Simulation summary

We ran DFT (r2SCAN) on HfSnO4 (Cmmm) (-0.75% biaxial strain in the (100) plane) and found that its lattice parameter a is 6.791 Å, its length of lattice vector b is 6.768 Å, its c is 3.174 Å, its crystal density is 8.225 g/cm^3, its average nearest-neighbor distance is 2.065 Å and its d_min(O–first shell) is 2.063 Å.

We ran DFT (r2SCAN) on AgTl2AsS2 (I-4m2) (at 1 GPa) and found that its lattice parameter a is 4.269 Å, its c is 17.71 Å, its crystal density is 6.747 g/cm^3, its average nearest-neighbor distance is 2.574 Å and its average distance from the Tl site to its 4 nearest neighbors is 2.629 Å.

We ran DFT (r2SCAN) on InAl2PAs2 (Cm) and found that its lattice parameter a is 13.47 Å, its length of lattice vector b is 4.053 Å, its c is 5.751 Å, its crystal density is 4.084 g/cm^3, its average nearest-neighbor distance is 2.438 Å and its conventional unit cell angle β is 115.1 deg.

When tetragonal Au4 Sn1 (I-42m) is calculated with DFT (r2SCAN), the lattice parameter a is 6.409 Å, the c is 5.291 Å, the crystal density is 13.85 g/cm^3, the average nearest-neighbor distance is 2.735 Å and the mean interatomic distance between tin and its 8 nearest neighbouring atoms is 2.751 Å.

When Ba2H3Br (P-3m1) is calculated with DFT (r2SCAN), the lattice parameter a is 4.457 Å, the c is 7.623 Å, the crystal density is 4.528 g/cm^3 and the average nearest-neighbor distance is 2.777 Å. Experimentally, it has a = 4.449, c = 7.545 Å (diffraction).

We ran hybrid DFT (HSE06) on cubic Cl6 Rb2 Se1 (Fm-3m) and found that its lattice parameter a is 10.22 Å, its crystal density is 2.881 g/cm^3 and its average nearest-neighbor distance is 2.667 Å. When it is measured, a = 10 Å (K2PtCl6 type (J1_1)) and the density is 3.07 g/cm³ (cubic I1_1).

When monoclinic ordered Cs0.5Rb0.5AuTeSe2 (C2) (+1% uniaxial strain along [100]) is calculated with DFT (r2SCAN), the lattice parameter a is 6.977 Å, the length of lattice vector b is 12.87 Å, the c is 7.868 Å, the crystal density is 5.716 g/cm^3, the average nearest-neighbor distance is 2.685 Å and the d_min(Rb–first shell) is 3.536 Å.

We ran hybrid DFT (HSE06) on monoclinic Al1 B3 Ga2 N2 P4 (Cm) and found that its lattice parameter a is 17.41 Å, its length of lattice vector b is 3.296 Å, its c is 5.798 Å, its crystal density is 3.707 g/cm^3, its average nearest-neighbor distance is 1.868 Å and its conventional unit cell angle β is 109.1 deg.

When TiO2-II (-1.2% uniaxial strain along [010]) is calculated with DFT (r2SCAN), the lattice parameter a is 4.568 Å, the length of lattice vector b is 5.447 Å, the c is 4.904 Å, the crystal density is 4.347 g/cm^3, the average nearest-neighbor distance is 1.870 Å and the d_min(Ti–first shell) is 1.870 Å. Experimentally, TiO2 (Pbcn) has a = 4.531, b = 5.501, c = 4.906 Å (powder, on the paper's own axes). Experimentally, unstrained TiO2 (TiO2 II (α-PbO2 type), Pbcn) has a density of 4.329 g/cm³.

We ran DFT (r2SCAN) on Ga2BP3 (Cmc21) (-1.5% uniaxial strain along [010]) and found that its lattice parameter a is 10.93 Å, its length of lattice vector b is 6.185 Å, its c is 5.959 Å, its crystal density is 4.010 g/cm^3, its average nearest-neighbor distance is 2.099 Å and its d_min(P–first shell) is 1.980 Å.

We ran hybrid DFT (HSE06) on monoclinic Fr2 Ga2 O1 P2 (C2/m) and found that its lattice parameter a is 12.11 Å, its length of lattice vector b is 4.018 Å, its c is 8.713 Å, its crystal density is 6.001 g/cm^3, its average nearest-neighbor distance is 2.436 Å and its conventional unit cell angle β is 120.0 deg.

When trigonal C4 Nb1 Si1 V2 (P3m1) is calculated with DFT (r2SCAN), the lattice parameter a is 3.188 Å, the c is 10.69 Å, the crystal density is 4.780 g/cm^3 and the average nearest-neighbor distance is 1.947 Å.

We ran DFT-PBEsol on hexagonal MgB2 and found that its lattice parameter a is 3.061 Å, its c is 3.505 Å, its crystal density is 2.681 g/cm^3, its average nearest-neighbor distance is 2.008 Å and its mean interatomic distance between magnesium and its 12 nearest neighbouring atoms is 2.489 Å. In the lab, it shows a = 3.086, c = 3.524 Å (hexagonal) and a density of 2.57 g/cm³.

When monoclinic Al1 As4 Ga1 In4 P2 (Cm) (+0.75% biaxial strain in the (001) plane) is calculated with hybrid DFT (HSE06), the lattice parameter a is 21.86 Å, the length of lattice vector b is 4.201 Å, the c is 7.200 Å, the crystal density is 4.894 g/cm^3, the average nearest-neighbor distance is 2.521 Å and the d_min(As–first shell) is 2.460 Å.

We ran DFT (r2SCAN) on rhombohedral Cu1 Pd2 Sn4 (R-3m) (at 3 GPa) and found that its lattice parameter a is 4.257 Å, its c is 26.99 Å, its crystal density is 8.835 g/cm^3, its average nearest-neighbor distance is 2.646 Å, its d_min(Sn–first shell) is 2.662 Å and its maximum distance from Sn to its first-shell neighbors is 3.415 Å.

We ran DFT (r2SCAN) on tetragonal Al4 C1 N2 O1 (I-42m) (at 6 GPa) and found that its lattice parameter a is 4.342 Å, its c is 8.874 Å, its crystal density is 3.255 g/cm^3, its average nearest-neighbor distance is 1.888 Å, its d_min(O–first shell) is 1.933 Å and its maximum distance from O to its first-shell neighbors is 1.933 Å.

We ran DFT (r2SCAN) on rhombohedral Se3 Ti2 (R-3c) (-0.5% biaxial strain in the (0001) plane) and found that its lattice parameter a is 6.363 Å, its c is 17.63 Å, its crystal density is 5.362 g/cm^3, its average nearest-neighbor distance is 2.550 Å, its d_min(Ti–first shell) is 2.550 Å and its maximum distance from Ti to its first-shell neighbors is 2.819 Å.

We ran hybrid DFT (HSE06) on rhombohedral ordered In0.2Al0.8Sb0.2As0.8 (R3m) (+1% biaxial strain in the (11-20) plane) and found that its lattice parameter a is 4.170 Å, its c is 51.39 Å, its crystal density is 4.180 g/cm^3, its average nearest-neighbor distance is 2.508 Å, its d_min(Sb–first shell) is 2.605 Å and its maximum distance from Sb to its first-shell neighbors is 2.680 Å.

We ran DFT (r2SCAN) on tetragonal Cd1 Nb1 Pt2 (P4/mmm) and found that its lattice parameter a is 2.880 Å, its c is 8.017 Å, its crystal density is 14.87 g/cm^3 and its average nearest-neighbor distance is 2.818 Å.

When rhombohedral Mg1 O1 (R3m) is calculated with DFT (r2SCAN), the lattice parameter a is 3.247 Å, the c is 31.18 Å, the crystal density is 2.821 g/cm^3 and the average nearest-neighbor distance is 1.973 Å. Experiment gives Mg1 O1 (periclase, Fm-3m) a density of 3.58 g/cm³ (298 K).

We ran DFT (r2SCAN) on orthorhombic Ag1 O2 Pd1 (Pmmm) and found that its lattice parameter a is 2.998 Å, its length of lattice vector b is 3.355 Å, its c is 5.420 Å, its crystal density is 7.503 g/cm^3, its average nearest-neighbor distance is 2.048 Å and its d_min(Pd–first shell) is 2.007 Å.

When monoclinic Be1 Mg3 Te4 (Cm) (-0.5% uniaxial strain along [010]) is calculated with DFT (r2SCAN), the lattice parameter a is 14.73 Å, the length of lattice vector b is 4.368 Å, the c is 7.736 Å, the crystal density is 4.006 g/cm^3, the average nearest-neighbor distance is 2.626 Å and the d_min(Mg–first shell) is 2.747 Å.

We ran DFT (r2SCAN) on Cr (Pm-3n) and found that its lattice parameter a is 4.509 Å, its crystal density is 7.537 g/cm^3, its average nearest-neighbor distance is 2.321 Å and its mean interatomic distance between chromium and its 12 nearest neighbouring atoms is 2.577 Å. In the lab, it shows a = 4.588 Å (Cr3Si type) and a density of 7.152 g/cm³ (Cr3Si type).

We ran DFT-PBEsol on YMn2Cu (R3m) (remark: doubtful: the run may have ended in a false, metastable or unconverged electronic or spin state) and found that its lattice parameter a is 3.836 Å.

We ran DFT (r2SCAN) on tetragonal In2 S1 Sn1 (I-42d) (+1.5% uniaxial strain along [110]) and found that its lattice parameter a is 6.281 Å, its c is 12.68 Å, its crystal density is 5.053 g/cm^3, its average nearest-neighbor distance is 2.696 Å, its d_min(S–first shell) is 2.666 Å and its maximum distance from S to its first-shell neighbors is 2.675 Å.

When triclinic S2 Se2 Te1 Ti1 (P-1) is calculated with r2SCAN+D3(BJ), the lattice parameter a is 6.962 Å, the length of lattice vector b is 7.064 Å, the c is 7.307 Å, the crystal density is 4.675 g/cm^3, the average nearest-neighbor distance is 2.525 Å and the d_min(S–first shell) is 2.450 Å.

We ran DFT (r2SCAN) on trigonal As2 Ca1 La1 Pd2 (P-3m1) and found that its lattice parameter a is 4.312 Å, its c is 8.146 Å, its crystal density is 6.856 g/cm^3 and its average nearest-neighbor distance is 2.724 Å.

When cubic H3 Li1 Ni1 (Pm-3m) is calculated with DFT (r2SCAN), the lattice parameter a is 3.218 Å, the crystal density is 3.423 g/cm^3 and the average nearest-neighbor distance is 1.742 Å.

We ran DFT (r2SCAN) on orthorhombic Ca2 O4 Sn1 (Pbam) (at 12 GPa) and found that its lattice parameter a is 5.622 Å, its length of lattice vector b is 9.385 Å, its c is 3.198 Å, its crystal density is 5.174 g/cm^3, its average nearest-neighbor distance is 2.111 Å and its d_min(Ca–first shell) is 2.283 Å. Experimentally, Ca2 O4 Sn1 (Pbam) has a = 5.754, b = 9.702, c = 3.266 Å (diffraction, on the paper's own axes).

We ran r2SCAN+D3(BJ) on W2MoS3Se3 (Cm) and found that its lattice parameter a is 16.79 Å, its length of lattice vector b is 3.238 Å, its c is 6.658 Å, its crystal density is 7.641 g/cm^3, its average nearest-neighbor distance is 2.440 Å and its conventional unit cell angle β is 106.9 deg.

When rhombohedral F6 Li2 Mo1 Na1 (R-3) (+3% uniaxial strain along [0001]) is calculated with hybrid DFT (HSE06), the lattice parameter a is 5.272 Å, the c is 15.36 Å, the crystal density is 3.326 g/cm^3, the average nearest-neighbor distance is 1.934 Å, the d_min(F–first shell) is 1.872 Å and the average transverse strain is -0.872 %.

When tetragonal Ag3 Pt1 Zn4 (P4/mmm) is calculated with DFT (r2SCAN), the lattice parameter a is 2.925 Å, the crystal density is 10.67 g/cm^3 and the average nearest-neighbor distance is 2.706 Å.